Ni6ZnSn (P-6m2), Ag substituting for Ni (site 2 of 2), 1 in 18 | DFT-PBEsol | mean density of states in a window of roughly ±0.4 eV centred on EF: 1.152 states/eV per atom | highest spin magnetic moment among all atomic sites: 0.120 Bohr magnetons
InGaS3 (P61), Mo substituting for Ga, 1 in 6 | DD-RSH-CAM (remark: doubtful) | computed largest energy gap near the Fermi level: 1.657 eV; vs experiment: undoped InGaS3 (P61): band gap = 2.73 eV (imaging spectroscopic ellipsometry)
CrNi7 (Fm-3m), silver substituting for nickel (Ag_{Ni}) (next to 12 Ni), 1 in every 28 substituted | r2SCAN+rVV10 (remark: doubtful: it includes the strain energy of another functional's geometry) | substitution energy E_sub: 1.11 eV
RuBiAs (010) surface (P2_1/c), 6.4 Å thick layer | DFT (r2SCAN) | average nearest-neighbor distance: 2.458 Å | film thickness (nucleus to nucleus): 5.277 Å | smallest interatomic separation: 2.326 Å